DFT results

Ba<sub>2</sub>Sb<sub>2</sub>O<sub>5</sub> (Pnma) by HSE06 => calculated least direct gap 3.38 eV, calculated band gap with spin-orbit coupling 3.37 eV
La<sub>2</sub>ZnO<sub>4</sub> (I4/mmm) by HSE06 => calculated least direct gap 4.29 eV, calculated band gap with spin-orbit coupling 1.94 eV
ThB<sub>2</sub>O<sub>5</sub> (P2<sub>1</sub>/c) by PBE0 => calculated least direct gap 7.47 eV, calculated band gap with spin-orbit coupling 7.42 eV, density 6.89 g/cm³, energy above competing phases 23 meV/atom; vs measured: ThB2O5 (monoclinic, C2/m): density 5.502 g/cm³ (calculated from lattice constants, X-ray)
ZnB2O4 (I-42d) by r²SCAN+rVV10 => calculated least direct gap 4.25 eV
Mg<sub>2</sub>HfSn<sub>2</sub>Se<sub>8</sub> (P2<sub>1</sub>2<sub>1</sub>2<sub>1</sub>) by HSE06 => calculated least direct gap 1.51 eV
La<sub>4</sub>Si<sub>2</sub>AsO<sub>8</sub>Cl (P2<sub>1</sub>/m) by HSE06 => calculated least direct gap 3.20 eV, calculated band gap with spin-orbit coupling 3.16 eV
Mg5Zn2O7 (C2/m) by HSE06 => calculated least direct gap 5.36 eV
wurtzite CdTe (P6<sub>3</sub>mc) by HSE06 => calculated least direct gap 1.61 eV; vs measured: CdTe (wurtzite, P63mc): band gap 1.53 eV (nanostructure, micro-photoluminescence)
Ga<sub>2</sub>Ge<sub>2</sub>O<sub>7</sub> (P2<sub>1</sub>/c) by HSE06 => calculated least direct gap 4.24 eV, calculated band gap with spin-orbit coupling 4.19 eV
CuCdAlTe<sub>3</sub> (Cm) by r²SCAN+rVV10 => calculated least direct gap 0.99 eV
ordered Ga<sub>0.5</sub>Al<sub>0.5</sub>Te (R3m) by HSE06+D3 => calculated least direct gap 1.85 eV, calculated band gap with spin-orbit coupling 0.85 eV, density 5.05 g/cm³, energy above competing phases 5 meV/atom
LaAgTe2 (P-421m) by HSE06 => calculated least direct gap 1.64 eV, calculated band gap with spin-orbit coupling 1.63 eV